monoclinic S (space group C2/c, #15), under an applied pressure of 6 GPa; HSE06+D3; calculated band gap: 1.98 eV; vs observed: S (Fddd) at ambient pressure: band gap 2.5 eV
tetragonal PrMo₂Si₂C (space group P4/mmm, #123), -1.5% biaxial strain parallel to (001); DFT-r2SCAN; strain normal to the (001) plane: 0.912 %
monoclinic V₅Se₂S₂ (space group C2/m, #12); TASK; density of states within about 0.2 eV of the Fermi level: 0.620 states/eV per atom
monoclinic Hg₆S₄SeTe (space group Cm, #8); r2SCAN+rVV10 (remark: doubtful: it includes the strain energy of another functional's geometry); formation energy: -0.21 eV/atom
orthorhombic Hf₂NbAl (space group Cmcm, #63); MN12-SX; density of states within about 0.2 eV of the Fermi level: 0.511 states/eV per atom
cubic perovskite SrNbO₃, +0.8% biaxial strain parallel to (111); TM; volume: 13.3 Å³/atom; vs observed: unstrained SrNbO3 (Pnma): volume 13.07 Å³/atom (diffraction)
rhombohedral MgLa₂MnO₆ (space group R3̄, #148); PBEsol+DMFT; calculated band gap: 2.56 eV
monoclinic LiAuH₂S₂ (space group Pm, #6), under an applied pressure of 6 GPa; DFT-PBEsol; hole mass (harmonic mean over directions): 0.289 m_e